Formula; Space group; Case; Theory; Remark; Result; measured
C6Si5Sn; P3m1; uniaxial [11-20] strain of -3%; DFT-LDA; -; volume per atom 10.8 Å^3/atom; -
WTi2VO8; Pmmm; -; DFT (PBE); -; "density ρ 5.869 g/cm^3; average nearest-neighbor distance 1.969 Å; lattice parameter a 2.924 Å; length of lattice vector b 6.598 Å; lattice parameter c 6.724 Å; mean Ti-site bond distance (CN = 6) 1.985 Å"; -
rutile-type magnesium difluoride; -; (001) plane strained biaxially by +0.8%; DFT (PBE); -; volume per atom 11.4 Å^3/atom; unstrained MgF2 (P42/mnm): volume 10.73 Å³/atom (diffraction)
Al2B3GaN6; Cm; uniaxial [100] strain of -3%; r2SCAN meta-GGA; -; computed lowest direct bandgap 4.797 eV; -
cinnabar-type mercury(II) selenide; -; (0001) plane strained biaxially by +2.25%; PET-MAD-S 1.6+D3(BJ) (machine-learned potential); -; volume per atom 27.5 Å^3/atom; unstrained HgSe (F-43m): volume 28.15 Å³/atom (diffraction)
cubic antiperovskite Ba3BiN; -; -; r2SCAN meta-GGA; without LO-TO splitting; highest optical phonon frequency at Γ 109 cm-1; -
Ni5ReO8; Cm; -; PBE+U; -; ΔHf -1.36 eV per atom; -
ordered Cd0.5Hg0.5Te; P3m1; -; Stillinger-Weber (force field); without LO-TO splitting; highest optical phonon frequency at Γ 198 cm-1; -
CoZnO2; P-6m2; -; vdW-DF-cx; -; volume per atom 11.1 Å^3/atom; -
TaW2N3; Cm; -; MACE-MPA-0 (machine-learned potential); without LO-TO splitting; highest optical phonon frequency at Γ 502 cm-1; -
CaSSe; Cc; -; MACE-MPA-0 (machine-learned potential); -; volume per atom 24.8 Å^3/atom; -
AlAs2In5Sb4; Cm; -; DFT (PBEsol); -; softest optical mode frequency at q = 0 (negative if unstable) 35.13 cm-1; -